At the PET-OMat-S (machine-learned potential) level, AuCuSn₂ in Imm2, no. 44 shows a compression modulus of 75 GPa. At the PBE level, Nb₃VC₂N₂ in P6̄m2, no. 187 shows a ΔEf of -0.71 eV atom⁻¹. According to r²SCAN+D3(BJ), Pb_Bi in demicheleite-(I) (BiSI) in Pnma, no. 62 (1 in 8) has a ΔE_sub of 0.71 eV. At the r2SCAN level, Bi_Sn in PbSnSeTe in R3m, no. 160 (1 in 7) (remark: doubtful: it includes the strain energy of another functional's geometry) shows a ΔE_sub of 0.57 eV. At the PBEsol+D3 level, the (112̄0) GaAlNP surface in P3m1, no. 156 (5.3 Å film) shows a calculated Eg of 1.03 eV. According to rev-vdW-DF2, the (112̄0) ordered AlP₀.₅As₀.₅ surface in R3m, no. 160 (7.9 Å film) has an IP of 5.77 eV. According to MACE-MPA-0 (machine-learned potential), neutral Oᵢ in ordered Mg₀.₅Zn₀.₅O in Amm2, no. 38 (under -0.5% of biaxial strain in the (10-10) plane, 32-atom cell, from the pure elements) has a defect formation energy of 1.50 eV. At the PBE level, L12 NbZn₃ in Pm3̄m, no. 221 shows a density of electronic states g(E) within roughly 0.2 eV on either side of the Fermi level of 0.358 states/eV per atom and a mean Fermi velocity ⟨vF⟩ of 5.339 10⁵ m/s. According to LDA, ordered GeSe₀.₅Te₀.₅ in P2₁/m, no. 11 has a compression modulus of 39 GPa. In the lab, GeSe0.5Te0.5 (alloy, R3m) shows a bulk modulus of 43 GPa (synchrotron powder XRD in a diamond anvil cell). According to RPBE, the (112̄0) ordered Sn₀.₅Ge₀.₂₅Si₀.₂₅ surface in R3m, no. 160 (8.7 Å film, hydrogen-capped) has an IP of 4.42 eV. At the r2SCAN level, neutral Va_O (site 7 of 8) in Al₂TaVO₈ in Cm, no. 8 (36-atom cell, from the pure elements) (remark: doubtful: it includes the strain energy of another functional's geometry) shows a defect formation energy of 4.24 eV. According to PBEsol, the (0001) TaGeSi surface in P3₂12, no. 153 (11.1 Å film) has a workfunction of 4.32 eV. According to PBE, the (110) surface of TaRu2Al in P4/mmm (8.8 Å film) has a density of electronic states g(E) within roughly 0.2 eV on either side of the Fermi level of 0.602 states/eV per atom. According to rev-vdW-DF2, Tl2AlInSe4 in I-42m has an average volume per atom of 27.8 A^3/atom. According to PBE+D3(BJ), an isolated sheet of LaOI in P4/nmm, no. 129 (1 layer) has a me* of 0.61 m_0. At the AM05 level, neutral V_O (site 4 of 4) in KLaFeTaO₆ in P4mm, no. 99 (30-atom cell) (remark: not the ground state) shows a density of electronic states g(E) within roughly 0.4 eV on either side of the Fermi level of 0.275 states/eV per atom, a spin polarization ratio near the Fermi energy of -59.44 %, a M_tot per cell of 10.79 Bohr magnetons and a largest local spin magnetic moment μ_spin of 3.534 Bohr magnetons. At the PBE level, the (001) ordered Sn₀.₅Ge₀.₅O₂ surface in I4₁/a, no. 88 (5.5 Å film) shows a surface energy per unit area of 0.56 J m-2. According to rev-vdW-DF2, the (100) ordered Hf₀.₅Ti₀.₅N surface in P4/nmm, no. 129 (4.7 Å film) has a density of electronic states g(E) within roughly 0.2 eV on either side of the Fermi level of 0.527 states/eV per atom. According to PBEsol, neutral V_Ta in ordered Ta₃Sn₀.₅Ge₀.₅ in Pm3̄, no. 200 (32-atom cell, from the pure elements) has a defect formation energy of 2.14 eV. According to PBEsol, the (100) GaPO₄ surface in I4̄, no. 82 (9.9 Å film) has an electron affinity of 5.27 eV. According to PBE, MgBeO₂ in Cm, no. 8 has an average nearest-neighbor distance around Be (CN = 4) of 1.739 Å and an average nearest-neighbor distance around Mg (CN = 4) of 1.939 Å. According to optB86b-vdW, the (110) LiBi surface in P4/mmm, no. 123 (14.2 Å film) has a workfunction of 3.95 eV. According to SevenNet-0 (machine-learned potential), SnGe₂O₆ in C2/c, no. 15 has a ΔEf of -1.64 eV atom⁻¹. According to PBEsol, the (001) CoNiAs₂ surface in Pnnm, no. 58 (12.7 Å film) has a density of electronic states g(E) within roughly 0.2 eV on either side of the Fermi level of 0.633 states/eV per atom. According to AM05, the (001) TiAu₂ surface in I4/mmm, no. 139 (16.9 Å film) has a density of electronic states g(E) within roughly 0.2 eV on either side of the Fermi level of 1.006 states/eV per atom, a spin polarization ratio near the Fermi energy of 8.78 % and a largest local spin magnetic moment μ_spin of 0.290 Bohr magnetons. At the PBEsol level, the (100) Fe₂Co surface in Fmmm, no. 69 (7.0 Å film) shows a mean NN distance of 2.357 Å, a film thickness (nucleus to nucleus) of 5.524 Å and a shortest interatomic distance d_min of 2.334 Å. At the MACE-MPA-0 (machine-learned potential) level, Bi_S (site 1 of 4) in W₃ZrS₈ in P6̄m2, no. 187 (1 in 24) (remark: doubtful: it includes the strain energy of another functional's geometry) shows a ΔE_sub of 2.74 eV. At the PBEsol level, Ni₂GaAs in Pmc2₁, no. 26 shows a density of electronic states g(E) within roughly 0.2 eV on either side of the Fermi level of 0.380 states/eV per atom. At the r2SCAN level, Y₂O₃ in R3̄c, no. 167 shows a stiffness matrix element C44 of 68.28 GPa, a Hill-averaged Poisson ratio of 0.304, a vL (polycrystal) of 6.786 km/s, an aggregate shear-wave velocity VS of 3.602 km/s and a Debye temperature derived from elastic moduli of 490.7 K. Measurements on Y2O3 (Ia-3) find a Poisson's ratio of 0.299 (polycrystal, 293 K) and a longitudinal speed of sound of 6.88 km/s (at room temperature, by a pulse-echo method, on a polycrystal). Measurements on Y2O3 (cubic, Ia-3) find a transverse speed of sound of 3.609 km/s (polycrystal, 298 K, resonance) and a Debye temperature of 465 K (single crystal). At the SCAN level, Pt_Cu in C16 Al₂Cu (25% Pt) shows a density of electronic states g(E) within roughly 0.4 eV on either side of the Fermi level of 0.333 states/eV per atom. According to r2SCAN, the (010) ordered Ta₀.₅Nb₀.₅As₀.₅P₀.₅ surface in Imm2, no. 44 (3.4 Å film) (remark: doubtful: it includes the strain energy of another functional's geometry) has a surface energy per unit area of 1.89 J m-2. According to r2SCAN, Sb_Se (next to 1 Hg and 3 Mg) in ordered Mg₀.₅Hg₀.₅Se in P3m1, no. 156 (5.56% Sb) has a M_tot per cell of 1 Bohr magnetons and a largest local spin magnetic moment μ_spin of 0.221 Bohr magnetons.